DFT results

r2SCAN predicts that La3MgPd12 (P4/mmm, no. 123) has a mean atomic volume of 17.7 A^3/atom.
r2SCAN gives Cs2Tl3Sb (C2/c, no. 15) a mean atomic volume of 43.9 A^3/atom.
r2SCAN predicts that La12Ga5Al (Immm) has a mean atomic volume of 31.8 A^3/atom.
r2SCAN gives NaCoTiSe3 (P21/m) a mean atomic volume of 20.9 A^3/atom.
r2SCAN predicts that ZrTi2ZnN (P4/mmm, no. 123) has a mean atomic volume of 15.0 A^3/atom.
r2SCAN+rVV10 gives C13H12N4O3S (P2_1/m, no. 11) a mean atomic volume of 9.8 A^3/atom.
r2SCAN gives Li2(OH)At (Pnma, no. 62) a mean atomic volume of 20.2 A^3/atom.
r2SCAN gives Ti3MnRu4 (P4/mmm) a mean atomic volume of 14.3 A^3/atom.
r2SCAN predicts that BaF2 (P-62m, no. 189) has a mean atomic volume of 17.8 A^3/atom. When BaF2 (Fm-3m) is measured, the volume is 19.86 Å³/atom (diffraction).
r2SCAN gives Co7Rh (P-6m2, no. 187) a mean atomic volume of 11.2 A^3/atom.
r2SCAN+rVV10 gives FrCeAgS3 (Cmcm, no. 63) a mean atomic volume of 28.1 A^3/atom.
r2SCAN gives CrNi2Cu (P4/mmm, no. 123) a mean atomic volume of 11.2 A^3/atom.
r2SCAN+rVV10 predicts that CdBiSb (P3m1, no. 156) has a mean atomic volume of 29.1 A^3/atom.
r2SCAN+rVV10 predicts that Cs2LiNpBr6 (Fm-3m, no. 225) has a mean atomic volume of 34.4 A^3/atom.
r2SCAN+rVV10 gives KSrScBr6 (P-31c) a mean atomic volume of 35.1 A^3/atom.
r2SCAN gives Na2ZrSeS2 (C2/m, no. 12) a mean atomic volume of 22.1 A^3/atom.
r2SCAN predicts that Ti2Mo (I4/mmm, no. 139) has a mean atomic volume of 16.5 A^3/atom.
r2SCAN gives Na4Y3ScS8 (R-3m, no. 166) a mean atomic volume of 22.0 A^3/atom.
r2SCAN+U predicts that Na2YPuO6 (R3, no. 146) has a mean atomic volume of 13.8 A^3/atom.
r2SCAN gives Ca5Al2As6 (Pbam, no. 55) a mean atomic volume of 23.9 A^3/atom.
r2SCAN gives Sr2In6Sn (P-3m1, no. 164) a mean atomic volume of 28.8 A^3/atom.
r2SCAN+rVV10 gives Rb3Y2US6 (C2/m) a mean atomic volume of 27.6 A^3/atom.
r2SCAN gives VMnIrAl (F-43m, no. 216) a mean atomic volume of 12.7 A^3/atom.
r2SCAN gives ordered Zr0.8Ti0.2In (P4/mmm, no. 123) a mean atomic volume of 21.4 A^3/atom.
r2SCAN predicts that Y2GeS (I4_1/amd, no. 141) has a mean atomic volume of 23.5 A^3/atom.
r2SCAN predicts that NaPtPaSe3 (Cmcm, no. 63) has a mean atomic volume of 23.9 A^3/atom.
r2SCAN+U predicts that TlIn2WF8 (C2/m, no. 12) has a mean atomic volume of 18.0 A^3/atom.
r2SCAN gives Ti6Nb2Bi (P2_1/m, no. 11) a mean atomic volume of 18.3 A^3/atom.
r2SCAN gives V3Ga2N (P4_132, no. 213) a mean atomic volume of 11.8 A^3/atom.
r2SCAN predicts that MgPdSn4 (I4/mcm, no. 140) has a mean atomic volume of 23.5 A^3/atom.
r2SCAN predicts that KNpTiO5 (C2/c, no. 15) has a mean atomic volume of 16.3 A^3/atom.
r2SCAN gives CaHf2P3 (P-3m1, no. 164) a mean atomic volume of 19.8 A^3/atom.